First-principles data

vdW-DF predicts that La3RuAl2O9 (P4/mmm) has a density of states within about 0.4 eV of the Fermi level of 0.187 states/eV per atom.
GGA-PBEsol predicts that Cu7AuIn4 (P2/m) has a density of states within about 0.4 eV of the Fermi level of 0.233 states/eV per atom.
GGA-PBEsol gives ordered FeSn$_{0.5}$Si$_{0.5}$ (No. 187) a density of states within about 0.4 eV of the Fermi level of 0.912 states/eV per atom, a spin polarisation near the Fermi level of -57.70 % and a largest spin moment on one atom of 1.188 μB.
WC predicts that Ni$_{9}$Pt$_{2}$Co (No. 123) has a density of states within about 0.4 eV of the Fermi level of 1.414 states/eV per atom, a spin polarisation near the Fermi level of -59.53 % and a largest spin moment on one atom of 1.797 μB.
GGA-PBEsol predicts that CdCoTe2 (Cm) (on the lattice of CdMnTe2) has a density of states within about 0.4 eV of the Fermi level of 0.765 states/eV per atom and a largest spin moment on one atom of 2.014 μB.
r²SCAN gives Zr8CN7 (C2/m) (+3.6% uniaxial strain along [100]) a density of states within about 0.4 eV of the Fermi level of 0.299 states/eV per atom.
GGA-PBE predicts that Ca$_{5}$Si$_{3}$ (No. 140) (in the unit cell of Sr$_{5}$Si$_{3}$) (remark: doubtful) has a density of states within about 0.4 eV of the Fermi level of 0.373 states/eV per atom.
GGA-PBEsol predicts that Al$_{10}$TiNb (No. 149) (remark: doubtful) has a density of states within about 0.4 eV of the Fermi level of 0.626 states/eV per atom.
GGA-PBE gives MnTe (Cmcm) a density of states within about 0.4 eV of the Fermi level of 0.622 states/eV per atom and a largest spin moment on one atom of 3.566 μB. Measurements on MnTe (hexagonal NiAs type, P63/mmc) find an ordered moment of 4.8 μB (for Mn, neutron diffraction).
TPSS gives Al$_{6}$Co$_{2}$RhRu$_{3}$ (No. 8) (remark: doubtful) a density of states within about 0.4 eV of the Fermi level of 0.439 states/eV per atom.
AM05 predicts that Ni$_{3}$Pt$_{5}$Ge$_{2}$Si$_{6}$ (No. 6) (uniaxially strained by +2.25% along [100], zero transverse strain) has a density of states within about 0.4 eV of the Fermi level of 0.315 states/eV per atom.
GGA-PBEsol gives Mn5Si3-type Y$_{5}$Si$_{3}$ (under uniaxial strain of -0.5% in the [0001] direction) a density of states within about 0.4 eV of the Fermi level of 0.682 states/eV per atom, an energy relative to the unstrained cell of 0.224 meV/atom and a uniaxial stress, positive in tension of -0.585 GPa.
GGA-PBEsol gives Ta$_{3}$Hf$_{3}$BC$_{5}$ (No. 8) (+1.6% (001) biaxial strain) a density of states within about 0.4 eV of the Fermi level of 0.272 states/eV per atom, an energy relative to the unstrained cell of 10.75 meV/atom and a mean in-plane stress, positive in tension of 8.919 GPa.
LDA (VWN) predicts that YAg2Al3 (P6/mmm) has a density of states within about 0.4 eV of the Fermi level of 0.403 states/eV per atom.
GGA-PBE gives Ta3Nb3C2N4 (Pm) (-1% biaxial strain in the (010) plane) a density of states within about 0.4 eV of the Fermi level of 0.238 states/eV per atom, an energy relative to the unstrained cell of 4.802 meV/atom and a mean in-plane stress, positive in tension of -6.438 GPa.
PW91 predicts that Sn3ZrPtS7 (I4mm) has a density of states within about 0.4 eV of the Fermi level of 0.227 states/eV per atom.
RPBE predicts that La<sub>2</sub>Pd<sub>2</sub>ZnSn (Pc) (-2.4% isotropic strain within the (100) plane) has a density of states within about 0.4 eV of the Fermi level of 0.690 states/eV per atom.
RPBE predicts that Pt$_{4}$RuMoSi$_{6}$ (No. 6) (under +2.25% shear between [010] and [001]) has a density of states within about 0.4 eV of the Fermi level of 0.289 states/eV per atom.
GGA-PBEsol predicts that NaYIr5Ag5 (Cmm2) (at 3 GPa) has a density of states within about 0.4 eV of the Fermi level of 0.625 states/eV per atom.
GGA-PBEsol gives RuTiSr$_{2}$O$_{6}$ (No. 124) a density of states within about 0.4 eV of the Fermi level of 0.370 states/eV per atom.
LDA gives Re<sub>4</sub>Se<sub>5</sub>Te<sub>3</sub> (P3m1, No. 156) a density of states within about 0.4 eV of the Fermi level of 0.792 states/eV per atom and a largest spin moment on one atom of 0.003 μB.
PW91 predicts that CoLaSrO$_{4}$ (No. 63) has a density of states within about 0.4 eV of the Fermi level of 0.464 states/eV per atom and a spin polarisation near the Fermi level of -52.12 %.
LDA gives NiCuSe$_{2}$ (No. 156) (-1% (0001) biaxial strain) a density of states within about 0.4 eV of the Fermi level of 0.549 states/eV per atom.
RPBE gives C$_{5}$Si$_{7}$ (No. 8) a density of states within about 0.4 eV of the Fermi level of 0.096 states/eV per atom.